AgSbF<sub>6</sub> in R-3, pressurized to 6 GPa by hybrid DFT (HSE06) → V/N 14 Å^3/atom; vs measured: AgSbF6 (Ia-3) at ambient pressure: volume 14.93 Å³/atom (diffraction)
RhIr<sub>7</sub> in Fm-3m by MS2 → V/N 14 Å^3/atom
Sr2Mg2Au2Si3Ge in C2 by HSE03 → V/N 21 Å^3/atom
Cu2AgVTe4 in P-42m by DFT (r2SCAN) → V/N 28 Å^3/atom
ZnYScAl in F-43m by OFR2 → V/N 21 Å^3/atom
CaS<sub>3</sub> in Aea2 by DFT (PBEsol) → V/N 21 Å^3/atom
LaYS<sub>2</sub> in R3m by DFT (PBEsol) → V/N 23 Å^3/atom
VFePtPd in I-4m2 by DFT (LDA) (remark: doubtful) → V/N 13 Å^3/atom
Co7Al in Fm-3m by OFR2 → V/N 11 Å^3/atom
MgYGaGe2 in P3m1 by hybrid DFT (HSE06) → V/N 22 Å^3/atom
FrK<sub>2</sub>H<sub>3</sub> in P-3m1 by r2SCAN+rVV10 → V/N 26 Å^3/atom
NbAu2 in P6/mmm, at 12 GPa by DFT (PBEsol) → V/N 16 Å^3/atom; vs measured: NbAu2 (P6/mmm) at ambient pressure: volume 16.69 Å³/atom (diffraction)
ordered Ba<sub>2</sub>Si<sub>0.5</sub>Ge<sub>0.5</sub>Te<sub>2</sub>Se<sub>2</sub> in Pm by DFT (PBEsol) → V/N 33 Å^3/atom
SnCd<sub>3</sub>SSe<sub>3</sub> in R3m, pressurized to 0.5 GPa by rev-vdW-DF2 → V/N 24 Å^3/atom
V<sub>2</sub>B<sub>3</sub> in Cmcm, [100] axis strained uniaxially by +3% by SOGGA → V/N 8 Å^3/atom; vs measured: unstrained V2B3 (Cmcm): volume 8.41 Å³/atom (diffraction)
Lu<sub>2</sub>NbPO<sub>8</sub> in P-42m by r2SCAN+D3(BJ) → V/N 11 Å^3/atom